| Formula | Symmetry | Case | lab value | Method | Remark | Result |
|---|---|---|---|---|---|---|
| InAl4SbAs4 | Imm2 | - | - | DFT (PBEsol) | - | polycrystalline P-wave velocity 5.069 km s⁻¹; transverse elastic wave velocity in the polycrystal 2.821 km s⁻¹; Debye temperature derived from elastic moduli 319.8 K |
| Sn2SeS3 | C2 | - | - | DFT (PBEsol) | - | average high-frequency dielectric constant 6.448; long-wavelength index of refraction (isotropic average) 2.539 |
| Ta₄TiVN₆ | P6̄ | - | - | HSE06 hybrid DFT | - | E_form -1.33 eV atom⁻¹ |
| ZrAgZn₂ | Fm3̄m | - | - | DFT-LDA | - | elastic tensor component C44 64.56 GPa; ν_VRH 0.337; polycrystalline P-wave velocity 4.748 km s⁻¹; transverse elastic wave velocity in the polycrystal 2.356 km s⁻¹; Debye temperature derived from elastic moduli 314.1 K |
| ScRuCo₂C | P4/mmm | +2% biaxial strain in the (001) plane, other dimensions held | - | PBEsol+SOC | - | density of states within about 0.2 eV of the Fermi energy 0.444 states/eV per atom; maximum local spin moment 0.569 μB; largest magnitude of the atomic orbital moment μL 0.007 μB |
| Hg₂Mg₄S₃Se₃ | P3m1 | - | - | r2SCAN meta-GGA | - | conduction-band effective mass 0.17 m0 |
| MgPb₃S₄ | P3m1 | - | - | HISS | - | conduction-band effective mass 0.55 m0 |
| BaSrAu₄O₄ | I4̄m2 | - | - | MACE-MPA-0 (machine-learned potential) | doubtful: the cell and its end members may not have kept one structure | formation energy referenced to the I41/amd phases of BaAu₂O₂ and SrAu₂O₂ 7.282 meV per atom |
| Al₄P₂AsSb | Amm2 | -0.75% biaxial strain in the (001) plane | - | DFT (PBEsol) | without LO-TO splitting | top zone-centre optical mode 417 1/cm |
| SrLaAu2P2 | P-3m1 | -3.6% uniaxial strain along [11-20] | - | HSE06 hybrid DFT | - | density of states within about 0.2 eV of the Fermi energy 0.298 states/eV per atom; ΔE vs. the undeformed cell 13.13 meV per atom; uniaxial stress (tension positive) -5.094 GPa |
| In₂Ga₂P₃Sb | Amm2 | - | - | r²SCAN+SOC | - | cell volume per atom 25.0 Å3/atom |
| IrRh₃P₄S₄ | R3 | - | - | HSE06 hybrid DFT | - | calculated band gap 2.39 eV |
| K₂ZrRuO₆ | Fm3̄m | - | - | TPSS | doubtful: a missing or small moment may come from starting with too little spin, or none | E_form -1.91 eV atom⁻¹ |
| RbLiGeF₆ | P312 | - | - | HSE06 hybrid DFT | - | calculated minimum direct energy gap 8.706 eV |
| Pb7Sn3 | C2/m | - | - | DFT (PBEsol) | - | lattice parameter a 17.41 Å; b 4.945 Å; lattice parameter c 6.890 Å; density 10.34 g/cm3; mean nearest-neighbour (NN) spacing 3.386 Å; β (conventional cell) 102.0 degrees |
| Sc₂Al₂GeO₈ | C2/m | - | - | DFT (PBEsol) | - | average high-frequency dielectric constant 3.975; long-wavelength index of refraction (isotropic average) 1.994 |
| sodium dititanate | C2/m | - | Na2Ti2O5 (orthorhombic): formation enthalpy -2539.7 kJ/mol (298.15 K) | HSE06 hybrid DFT | doubtful: it includes the strain energy of another functional's geometry | E_form -2.75 eV atom⁻¹ |
| CsClF | I4/mmm | - | - | DFT (PBEsol) | - | min. optical phonon freq. at Γ (imag. as negative) 36.03 1/cm; average high-frequency dielectric constant 2.812; long-wavelength index of refraction (isotropic average) 1.677; Δn (ne − no) 0.427 |
| Si2N2O | Cmc21 | - | - | AK13 | - | calculated minimum direct energy gap 6.976 eV |
| TaWRu₃Co₃ | P4mm | - | - | DFT-LDA | - | calculated band gap 0.00 eV |
| Cs₂RbTlCl₄ | I4/mmm | - | - | TASK | - | hole effective mass (harmonic mean over directions) 1.064 m0 |
| CaSrAgGa | F-43m | - | - | DFT (PBEsol) | - | cell volume per atom 26.1 Å3/atom |
| zinc blende beryllium telluride | - | +2.4% biaxial strain in the (110) plane | unstrained BeTe (zincblende, F-43m): band gap 2.7 eV | HSE12s | - | calculated band gap 2.57 eV |
| AlTaPt₂ | Pmm2 | - | - | HSE06 hybrid DFT | - | calculated band gap 0.00 eV |
| Ga2Al4P3Sb3 | P3m1 | - | - | r²SCAN+rVV10 | - | calculated band gap 0.00 eV |
| MgAl2SeSTe2 | P1 | - | - | DFT-LDA | - | calculated band gap 1.73 eV |
| Fr2MnI4Cl2 | I4/mmm | - | - | PBEsol+U | doubtful: it includes the strain energy of another functional's geometry | formation energy referenced to the Fm3̄m phases of Fr₂MnCl₆ and Fr₂MnI₆ 1.165 meV per atom |
| W₂MnSe₄Te₂ | P3m1 | - | - | optB88-vdW | not the ground state | cell volume per atom 22.9 Å3/atom |
| SrPbTi₂O₆ | Pmm2 | - | - | DFT (PBEsol) | - | bulk modulus K 123 GPa |
| TaNiSi | F4̄3m | at 15 GPa | - | DFT (PBEsol) | - | density of states within about 0.2 eV of the Fermi energy 0.694 states/eV per atom; mean magnitude of the group velocity on the Fermi surface 4.014 10⁵ m/s; intraband plasma frequency ωp (isotropic average) 4.989 eV; directionally averaged resistivity–mean free path product 8.741 10⁻¹⁶ Ω m² |
| Pd₃CuAu₂In₆ | R3̄ | - | - | TM | - | cell volume per atom 20.3 Å3/atom |
| NaCl-type barium monotelluride | - | -1.5% biaxial strain in the (001) plane | unstrained BaTe (Fm-3m): volume 42.62 Å³/atom (diffraction) | DFT-LDA | - | cell volume per atom 39.2 Å3/atom |